Formula  Symmetry  Case  Functional  Remark  Result  measured
Bi₂Sb₂S₃Te₂Se  -  2D slab  GLLB-SC  -  electron effective mass 0.19 m_e  -
In  Im-3m  -  LDA  -  volume 24 Å³/atom  In (I4/mmm): volume 25.49 Å³/atom (diffraction)
cubic indium monophosphide  F-43m  +1.5% biaxial strain in the (001) plane  RPBE  -  calculated band gap 0.2 eV  InP (F-43m): band gap 1.3 eV (p-type)
SnSi₇  Pm  +1% biaxial strain in the (001) plane  GFN1-xTB (tight binding)  -  energy relative to the unstrained cell 2.209 meV/atom; mean in-plane stress, positive in tension 1.544 GPa  -
TaTi₃Si₄  Pmmm  -  WC  -  density of states within about 0.2 eV of the Fermi level 0.579 states/eV per atom  -
Ca₂HfZrS₆  R3  at 2 GPa  PBE  -  change in volume -2.749 %  -
HfVPtSe₆  P3m1  -  PBE  -  density of states within about 0.2 eV of the Fermi level 0.326 states/eV per atom; spin polarisation near the Fermi level 65.10 %; largest spin moment on one atom 1.837 μB  -
HfZr₂NbO₈  Pmm2  -0.8% uniaxial strain along [001]  MACE-MPA-0 (machine-learned potential)  -  volume 11 Å³/atom  -
GeSi₃  Cm  -  GLLB-SC  -  hole mass (harmonic mean over directions) 0.205 m_e  -
In₄AlP₅  Imm2  -2.4% biaxial strain in the (100) plane, other dimensions held  PBE  -  mean distance to the nearest neighbour 2.456 Å; shortest distance from In to its first shell of neighbours 2.520 Å; longest distance from In to its first shell of neighbours 2.542 Å  -
KYSn2O6  Amm2  started as Cm  PBEsol  -  calculated band gap 1.5 eV  -
CdSnO3  R32  -3% biaxial strain in the (0001) plane  PBEsol  -  calculated band gap 0.6 eV  unstrained CdSnO3 (Pnma): optical gap 3.0 eV (at an unstated temperature)
CuS (copper(II) sulphide)  P4₂/mmc  -3% uniaxial strain along [110]  PBE+D4  -  volume 18 Å³/atom  unstrained CuS (P63/mmc): volume 17.04 Å³/atom (diffraction)
MgGeO₃ (magnesium metagermanate)  R32  -  HSE06@PBE  -  calculated smallest direct gap 4.478 eV  MgGeO3 (Pbca): optical gap 5.68 eV (polycrystal, 295 K, diffuse reflectance)
InSbSe2Te  R3m  on the lattice of BiSbSe2Te  PBE+D3(BJ)  without LO-TO splitting  highest zone-center phonon 183 cm-1  -
AlGaSbAs  Cm  -  PET-OMat-S (machine-learned potential)  -  bulk modulus 53 GPa  -